At the BEEF-vdW level, CoWZrSi2 (I-4m2, #119) ((110)-plane biaxial strain: +3%) shows a magnetic moment per atom of 0.3 μB per atom. According to PBE0, CuAgCoBr4 (I-4) has a magnetic moment per atom of 0.4 μB per atom. Measurements on CoFeCrSi (alloy, Fm-3m) find a saturation moment per atom of 0.705 μB (saturation magnetization). At the PBEsol+SOC level, CoFeCrSi (F-43m, #216) shows a magnetic moment per atom of 0.7 μB per atom. At the PBEsol level, Al3CoRh2 (P4/mmm, #123) shows a magnetic moment per atom of 0.0 μB per atom. At the LDA level, CoRhCaP2 (I-4m2, #119) ([110], [001] shear strain component = +4.5%) shows a magnetic moment per atom of 0.1 μB per atom. At the BEEF-vdW level, ordered VI0.25Br1.75 (P3m1, #156) (remark: not the ground state) shows a magnetic moment per atom of 1.0 μB per atom. According to OFR2, VCdMgO4 (Cm, #8) has a magnetic moment per atom of 0.1 μB per atom. At the HSE12s level, Ga2CoNb (P4/mmm, #123) (-1% uniaxial strain parallel to [100]) shows a magnetic moment per atom of 0.5 μB per atom. At the LDA level, GaCo2Sc3 (P4/mmm, #123) shows a magnetic moment per atom of 0.1 μB per atom. At the N12 level, Sc2VZnN (P4/mmm) shows a magnetic moment per atom of 0.2 μB per atom. According to HISS, VTe2 (P-3m1) (+1.2% shear strain between [1-100] and [0001]) has a magnetic moment per atom of 0.5 μB per atom. At the r2SCAN level, Gd2BiO2 (I4/mmm) (-2% biaxial strain in the (001) plane) shows a magnetic moment per atom of 2.8 μB per atom. At the r²SCAN+SOC level, MoFe2ScN (P4/mmm) (remark: not the ground state) shows a magnetic moment per atom of 0.8 μB per atom. Measurements on Co3Hf (C15, Fd-3m) find a saturation moment per atom of 0.09 μB. At the r²SCAN+SOC level, Co3Hf (Pm-3m, #221) shows a magnetic moment per atom of 0.7 μB per atom. Experiment gives GaCo4Y (alloy, P6/mmm) a saturation moment per atom of 0.7167 μB (4 K, magnetisation to 9 T). At the rMS-RPBEl level, GaCo4Y (F-43m, #216) shows a magnetic moment per atom of 0.7 μB per atom. At the HSE06 level, WCrSi2C4 (P3m1) shows a magnetic moment per atom of 0.3 μB per atom. At the PBEsol level, AgCu2AlO4 (I-42m) shows a magnetic moment per atom of 0.2 μB per atom. At the MS-PBEl level, Ni2FeMgC (P4/mmm, #123) (-1% uniaxial strain parallel to [100]) shows a magnetic moment per atom of 0.4 μB per atom. At the HSE06 level, gamma-nickel orthosilicate shows a magnetic moment per atom of 0.6 μB per atom. According to HSE06, Fe3Al2Sn (P-3m1) has a magnetic moment per atom of 1.2 μB per atom. According to HSE06, RuSrBa2S6 (R-3, #148) (remark: not the ground state) has a magnetic moment per atom of 0.4 μB per atom. In the lab, unstrained Cu2MnSnS4 (I-42m) shows a saturation moment per atom of 0.5875 μB (in a saturating field, 1.4 K, vibrating-sample magnetometry). According to PBEsol, stannite-type copper manganese tin sulfide ((110)-plane biaxial strain: +1%) has a magnetic moment per atom of 0.6 μB per atom. According to vdW-DF, Nb2FeCa3O9 (P-3m1, #164) has a magnetic moment per atom of 0.3 μB per atom. At the r2SCAN level, NiAuCo (I4mm, #107) shows a magnetic moment per atom of 0.9 μB per atom.